Computed values

According to DD-r²SCANH with spin-orbit coupling, CsInF₃ (Fm3̄m) has a DD-r²SCANH direct–fundamental gap difference Eg,dir − Eg of 0.36 eV.
At the r2SCAN level, LuZnSi (P63/mmc) shows a mean atomic volume of 18.3 A^3/atom.
At the PBE level, the (010) surface of BaSn (Cmcm) shows a work function of 1.92 eV.
According to r2SCAN, PbHgO₂ (R3̄m) has a mass density of 8.83 g/cm³ and a cohesive energy Ec of 2.99 eV atom⁻¹.
At the r2SCAN level, NbRhB (P6̄2m) shows a mean atomic volume of 12.3 A^3/atom.
At the r2SCAN level, CsRu₂P₂ (I4/mmm) shows a shear modulus of elasticity of 34.9 GPa and a tensile modulus of 87 GPa.
According to r²SCAN+U, ScCrF5 (C2/c) has a mass density of 3.36 g/cm³ and an energy relative to competing phases of 31 meV atom⁻¹.
At the HSE06 level, cubic perovskite CsCaI₃ shows a calculated smallest valence-to-conduction band separation at the same k-point of 5.08 eV.
According to r2SCAN, KLiSi₂O₅ (P2₁) has a mean atomic volume of 13.5 A^3/atom. Experimentally, KLiSi2O5 (P21) has a volume of 12.99 Å³/atom (150 K, diffraction).
According to r2SCAN, Li₂CrN₂ (P2₁/c) has a magnetic moment per atom of 0.00 μB per atom.
According to PBE, BaAu2Se2 (I41/amd) has a mean atomic volume of 30.7 A^3/atom.
At the PBE level, ErTmPdPt (F4̄3m) (remark: 4f moments left out) shows a magnetic moment per atom of 0.00 μB per atom.
According to r2SCAN, NaAgZr₂F₁₁ (C2/m) has an enthalpy of formation of -3.36 eV atom⁻¹.
At the HSE06 level, BiTeCl (P6₃mc) shows a calculated smallest valence-to-conduction band separation at the same k-point of 1.84 eV. As measured, BiTeCl (P63mc) has a band gap of 0.7 eV (polar hexagonal layered, optical spectroscopy).
At the r2SCAN level, InGa₃O₃N₂ (P6₃mc) shows a calculated energy band gap of 1.72 eV.
At the r²SCAN+U level, CaCo₂O₄ (P2/m) (spin-unpolarized) shows a B0 of 165 GPa.
According to r²SCAN+rVV10, BaZr(BO₃)₂ (R3̄) has an enthalpy of formation of -3.22 eV atom⁻¹.
At the r2SCAN level, HgPd₂F₆ (Pmn2₁) shows an enthalpy of formation of -1.43 eV atom⁻¹.
According to r2SCAN, SmZn4As4 (P-3m1) (remark: 4f moments left out) has a magnetic moment per atom of 0.00 μB per atom.
According to r²SCAN+U, LiNi₂FeO₄ (P2/c) has a mean atomic volume of 9.1 A^3/atom.
According to r2SCAN, KAgPdF₆ (F4̄3m) has a magnetic moment per atom of 0.00 μB per atom.
According to r2SCAN, MgTiNb₂N₄ (Pnnm) has a mean atomic volume of 10.1 A^3/atom.
According to r2SCAN, Sc₂CuGa₃ (Pmm2) has a shear modulus of elasticity of 65 GPa and a tensile modulus of 160 GPa.
At the r²SCAN+rVV10 level, GdBi2O4I (P4/mmm) shows a mean atomic volume of 18.4 A^3/atom. In the lab, it shows a volume of 18.45 Å³/atom (diffraction).
At the r2SCAN level, CoH (Fm-3m) shows a magnetic moment per atom of 0.00 μB per atom.
According to r2SCAN, VMnB₄ (P6/mmm) has a mass density of 5.31 g/cm³, an energy relative to competing phases of 24 meV atom⁻¹, a cohesive energy Ec of 5.99 eV atom⁻¹ and a DOS at EF of 0.30 per eV per atom.
At the r2SCAN level, Zr₅Sb₃ (P6₃/mcm) shows a mass density of 7.55 g/cm³, a cohesive energy Ec of 5.28 eV atom⁻¹ and a DOS at EF of 0.69 per eV per atom.
According to r2SCAN, ThCoGe (Pnma) has a magnetic moment per atom of 0.32 μB per atom.
At the r2SCAN level, CrBeSi (Fdd2) (spin-unpolarized) shows a mass density of 4.65 g/cm³, a cohesive energy Ec of 3.99 eV atom⁻¹ and a DOS at EF of 0.44 per eV per atom.
At the r²SCAN+U level, CrAsO₄ (Cm) (remark: the magnetic order is undecided) shows a magnetic moment per atom of 0.17 μB per atom.
According to r²SCAN+rVV10, BiInTe₃ (R3m) has a calculated energy band gap of 0.81 eV.
According to r²SCAN+U, SrLaCoO₄ (P1̄) has a mass density of 6.34 g/cm³ and an energy relative to competing phases of -21 meV atom⁻¹.